Computed values

compound  symmetry  system  method  average volume per atom [Å³/atom]  experiment
SrBiO2I  Cmmm  -  r2SCAN  23.4  SrBiO2I (Cmcm): volume = 22.80 Å³/atom (diffraction)
LuRe2SiC  Cmcm  -  r2SCAN  15.2  -
As2SrTa4W3  P4/mmm  -  r2SCAN  18.1  -
Ba2Ir3PtSn4  P4/nmm  no spin  PBE  23.9  -
Sc3OsPt2Sn3  P-62m  -  r2SCAN  19.2  -
Ge2Ru2Sr  I4/mmm  -  r2SCAN  19.3  -
IrZr  Pm-3m  -  r2SCAN  17.9  volume = 18.26 Å³/atom (diffraction)
AsSTm  Pnma  -  r2SCAN  19.9  -
orthorhombic perovskite sodium tantalate  Pnma  -  r2SCAN  11.7  volume = 11.74 Å³/atom (diffraction)
Nb4BeAs  P4/mcc  -  r2SCAN  15.9  -
ThOsGe2  Immm  -  r2SCAN  20.1  -
WOsSiB  Cmcm  -  r2SCAN  11.9  -
Nd2RhSn6  I4mm  -  r2SCAN  25.7  -
In2Pt3  P6_3/mmc  -  PBE  19.4  -
AlIr2Si  I4/mmm  -  r2SCAN  13.3  -
BaCaF6Sr  P3m1  -  r2SCAN  16.4  -